Computed values

- CuMn2O6 in P-31m: r²SCAN+U V/N 9 Å³ per atom
- YNi2P2 in I4/mmm: DFT (r2SCAN) V/N 14 Å³ per atom
- ordered Sn0.125Ge0.875Te in Fm-3m: r²SCAN+rVV10 V/N 27 Å³ per atom
- NaSrAsS4 in Ama2: r²SCAN+rVV10 V/N 24 Å³ per atom
- ScCrTeO6 in P321: hybrid DFT (HSE06) V/N 11 Å³ per atom
- Mn3SnGe2 in P6/mmm: DFT (r2SCAN) V/N 17 Å³ per atom
- Zr2Ru5Si3 in Cmc21: DFT (r2SCAN) V/N 15 Å³ per atom
- YAlSe3 in Ama2: r²SCAN+rVV10 V/N 29 Å³ per atom
- Ba2NF in R-3m: DFT (r2SCAN) V/N 23 Å³ per atom
- TbCrB4 in Pbam: DFT (r2SCAN) V/N 10 Å³ per atom
- hexagonal Laves phase MgIr2: revTPSS V/N 16 Å³ per atom; vs expt.: volume = 16.17 Å³/atom (diffraction)
- Zr6ZnBi2 in P-62m: DFT (r2SCAN) V/N 23 Å³ per atom
- LuCoAl in Amm2: DFT (r2SCAN) V/N 17 Å³ per atom
- BaCd in Pm-3m: DFT (r2SCAN) V/N 38 Å³ per atom
- Cu5FeO8 in F-43m: r²SCAN+U+rVV10 V/N 10 Å³ per atom
- NaBaNb2O6 in P4/mmm: DFT (r2SCAN) V/N 13 Å³ per atom